{"compound": "trigonal AlGa5Sb5As", "space_group": "P3m1, No. 156", "method": "HSE06", "volume [Å³ per atom]": 28}
{"compound": "tetragonal ordered PdS0.5Se0.5", "space_group": "P-4m2, No. 115", "method": "TM", "volume [Å³ per atom]": 20}
{"compound": "hexagonal NiRhNb", "space_group": "P63/mmc, No. 194", "method": "PBEsol", "volume [Å³ per atom]": 14}
{"compound": "tetragonal lutetium orthoarsenate", "space_group": "P4/nbm, No. 125", "observed": "LuAsO4 (I41/amd): volume 12.53 Å³/atom (diffraction)", "method": "PET-OMAD-S (machine-learned potential)", "volume [Å³ per atom]": 11}